Computed values

Calculations on a substitutional hydrogen impurity at the oxygen site (site 2 of 2) in YBiV2O8 (I-4m2, tetragonal) (dopant: H, 12.5%) with PBEsol+U yield a total magnetization of the cell of 1 μB and a maximum atom-resolved spin moment of 0.948 μB.
Calculations on a neutral cadmium antisite on the lithium site in LiCdPSe4 (I-4, tetragonal) (pure-element reservoirs, 35-atom supercell) with r2SCAN+rVV10 (remark: doubtful: it includes the strain energy of another functional's geometry) yield an energy of formation of 2.3 eV.
Calculations on ordered Ba0.5Sr0.5PtGa (P-3m1, trigonal) with HSE (remark: doubtful: it includes the strain energy of another functional's geometry) yield an enthalpy of formation of -0.8 eV per atom.
With GGA-PBEsol, we obtain for a substitutional rhenium impurity at the copper site in stannite-type copper zinc tin sulfide (1 of 8 replaced) (remark: doubtful: the moment doesn't fit the electron count, so bands are partly filled on this k-mesh) a total magnetization of the cell of 0.700 μB and a maximum atom-resolved spin moment of 0.205 μB.
Calculations on SnS2 (Fd-3m) with r2SCAN-L yield a theoretical largest energy gap near the Fermi level of 1.440 eV and a theoretical energy of the lowest unoccupied state relative to the highest occupied state of 1.440 eV. Measurements on SnS2 (P-3m1) find a band gap of 2.28 eV (single crystal, XPS and inverse photoemission).
With r²SCAN, we obtain for a substitutional zirconium impurity at the niobium site in LiNbTe2 (P63/mmc, hexagonal) (1 of 8 replaced) a substitutional energy of -1.3 eV.
Calculations on Sn substituting for Sb in In3GaAs2Sb2 (Pmm2) (1 in 8) with optB88-vdW (remark: doubtful: it includes the strain energy of another functional's geometry) yield a substitutional energy of 0.7 eV.
Calculations on the (001) surface of CsAuSe2S (C2/c) (3.5 Å film) with r²SCAN yield an ionisation energy of 5.0 eV.